AlGaPSb, thin (11-20)-oriented layer, about 8 Å thick (on the ordered crystal's own axes), with Bi for the outermost Sb / HSE06@PBE / conduction band minimum below the vacuum level: 3.5 eV
Sn4Se3S5 (Cm), 2D slab, 1 layer / PBE+D3(BJ) (remark: doubtful) / conduction band minimum below the vacuum level: 5.3 eV
ZrHfO4 (Pmmn), (100) slab, 5.3 Å film / PBE0@PBE / conduction band minimum below the vacuum level: 1.1 eV
zinc-blende CdO, (110) slab, 9.0 Å film / r²SCAN / conduction band minimum below the vacuum level: 5.0 eV
SrPSe3, 2D slab / PBE+D3 / conduction band minimum below the vacuum level: 4.0 eV
GaAlP2 (P3m1), (11-20) slab, 7.8 Å film / LAK / conduction band minimum below the vacuum level: 3.7 eV
wurtzite GaN (P63mc), (10-10) slab, 5.6 Å film / PBE+D4 / conduction band minimum below the vacuum level: 3.9 eV; vs observed: electron affinity 4.06 eV ((10-10) face, scanning tunnelling spectroscopy in vacuum)
stishovite (SiO2) (P42/mnm), (100) surface, 10.5 Å film / LDA / conduction band minimum below the vacuum level: 4.4 eV; vs observed: SiO2 (amorphous): electron affinity 0.9 eV (300 K, approximate)
thenardite (Na2SO4), (010) slab, 9.8 Å film / PBEsol / conduction band minimum below the vacuum level: 2.1 eV
Cs2SnCl6 (Fm-3m), (111) surface, 17.3 Å film / HSEsol / conduction band minimum below the vacuum level: 3.8 eV
BN (Fmm2), 2D slab, 2 layers / LDA / conduction band minimum below the vacuum level: 2.1 eV; vs observed: BN (cubic, F-43m): electron affinity -0.3 eV
InBP2 (R3m), (11-20) slab, 7.4 Å film / PBE / conduction band minimum below the vacuum level: 4.4 eV
Cd2SnO4 (Pbam), (010) surface, 14.9 Å film / HSE06@PBE / conduction band minimum below the vacuum level: 5.3 eV
ZnGaInO4 (R3m), (11-20) slab, 6.6 Å film / LDA / conduction band minimum below the vacuum level: 4.9 eV
alpha-quartz GeO2, (0001) slab, 7.6 Å film / PBE0@PBE / conduction band minimum below the vacuum level: 4.6 eV
W2MoS3Se3 (Cm), sheet, 1 layer / PBE+D3(BJ) (remark: doubtful) / conduction band minimum below the vacuum level: 3.6 eV
HfZrSeS3, sheet / PBE / conduction band minimum below the vacuum level: 5.3 eV
WCu2S4, sulfur-site arsenic in a sheet, 12.5% As / HSE03 (remark: doubtful) / conduction band minimum below the vacuum level: 5.3 eV
Al4GaAs5 (I-4), (100) slab, 18.0 Å film / HSE06 / conduction band minimum below the vacuum level: 4.1 eV
orthorhombic ZnAs, (001) slab, 11.5 Å film / HSE06@PBE / conduction band minimum below the vacuum level: 4.0 eV
MoWO6 (Amm2), 2D slab, 1 layer / rVV10 (remark: doubtful) / conduction band minimum below the vacuum level: 8.6 eV
Sb4Se3Te3 (P2/m), 2D slab, 2 layers / r²SCAN / conduction band minimum below the vacuum level: 4.7 eV
Bi3SbTe6 (Cm), 2D slab, 1 layer / r2SCAN+D4 / conduction band minimum below the vacuum level: 4.2 eV
CuPt-ordered InAlP2 (R3m), (11-20) surface, 16.2 Å film / rVV10 / conduction band minimum below the vacuum level: 4.2 eV